## WO2 in Pbcn, on the lattice of SnO2
SCAN+rVV10 results
density of states within about 0.4 eV of the Fermi level: 0.361 states/eV per atom

## Lu3Ni2Cd2Ga4 in #59
DFT (PBE) results
lattice constant a: 5.669 Å
lattice constant b: 9.004 Å
lattice constant c: 8.123 Å

## In2Te3 (indium(III) telluride) in #36, -0.5% (001) biaxial strain
HSE12 results
theoretical smallest direct gap: 1.194 eV
lab value: unstrained In2Te3 (F-43m): smallest direct gap = 1.14 eV (298 K)

## HfTiVTe6 in #156, +1.6% (0001) biaxial strain
rev-vdW-DF2 results
density of states within about 0.2 eV of the Fermi level: 0.580 states/eV per atom
spin polarisation near the Fermi level: 40.87 %
largest spin moment on one atom: 1.409 μB
energy relative to the unstrained cell: 3.729 meV/atom
mean in-plane stress, positive in tension: 1.308 GPa

## CdAt2 in #166
r²SCAN+rVV10 results
hole mass (harmonic mean over directions): 0.644 m_e

## IrPt in #141
PET-OMAD-S (machine-learned potential) results
bulk modulus: 296 GPa
lab value: Ir0.5Pt0.5 (fcc solid solution, Fm-3m): bulk modulus = 321 GPa (300 K, synchrotron XRD in diamond anvil cell)

## Co4Si in #87, ferromagnetic order
MVS results
magnetic moment: 1.3 μB/atom

## Y3Ru2Zn4 in #12, +2% (001) biaxial strain
DFT (PBEsol) results
volume: 19 Å³/atom

## Sn2CdHgSe4 in #10
DFT (r2SCAN) results
density of states within about 0.2 eV of the Fermi level: 0.168 states/eV per atom

## TiScBr6 in #148
DFT (r2SCAN) results
density: 4.235 g/cm³
mean distance to the nearest neighbour: 2.596 Å
lattice constant a: 6.590 Å
lattice constant c: 17.90 Å
mean distance from the Sc site to its 6 nearest neighbours: 2.659 Å

## Co5Ni2 in #12
SevenNet-0 (machine-learned potential) results
bulk modulus: 160 GPa

## Y4Ga3Sn in Pmm2
PET-OMat-S (machine-learned potential) results
formation energy: -0.7 eV/atom

## AlB2N3 in C2/m
rev-vdW-DF2 results
volume: 10 Å³/atom

## C12H12N2Te2 in #2, under 3 GPa
SevenNet-l3i5+D3(BJ) (machine-learned potential) results
volume: 9 Å³/atom

## HfVO4 in C2/m, +1.6% biaxial strain in the (001) plane
hybrid DFT (HSE06) results
lattice constant a: 12.86 Å
lattice constant b: 3.915 Å
lattice constant c: 6.566 Å
density: 6.177 g/cm³
mean distance to the nearest neighbour: 1.892 Å
shortest distance from V to its first shell of neighbours: 1.661 Å

## Sc3Ir2Mg3 in P-62m
MS-B86bl results
formation energy: -0.5 eV/atom

## CsGa6 in Pm-3m
DFT (r2SCAN) results
volume: 31 Å³/atom

## LiC2Se2 in #12
hybrid DFT (HSE06) results
theoretical smallest direct gap: 1.533 eV
hole mass (harmonic mean over directions): 0.565 m_e

## C4H4GaI3N2 in #2, under 2 GPa
r²SCAN+D3(BJ) results
volume: 17 Å³/atom
lab value: C4H4GaI3N2 (P-1) at ambient pressure: volume = 19.56 Å³/atom (123 K, diffraction)

## ZrTeHI in #160
rVV10 results
hole mass (harmonic mean over directions): 0.654 m_e
shear modulus (Hill average): 21.72 GPa
Young's modulus (Hill average): 54.69 GPa
elastic constant C11: 112.5 GPa
elastic constant C12: 31.86 GPa

## NbRu5C4 in P4/mmm
PET-OMat-S (machine-learned potential) results
volume: 11 Å³/atom

## Zr8In4Cd3Ga in #139
PET-OMat-S (machine-learned potential) results
bulk modulus: 89 GPa

## ZrW3CrN5 in #160
DFT (r2SCAN) results
density: 12.35 g/cm³
mean distance to the nearest neighbour: 2.149 Å
lattice constant a: 2.949 Å
lattice constant c: 40.97 Å
mean distance from the W site to its 6 nearest neighbours: 2.195 Å

## Br (bromine) in #12, under 2 GPa
HISS results
theoretical band gap: 1.5 eV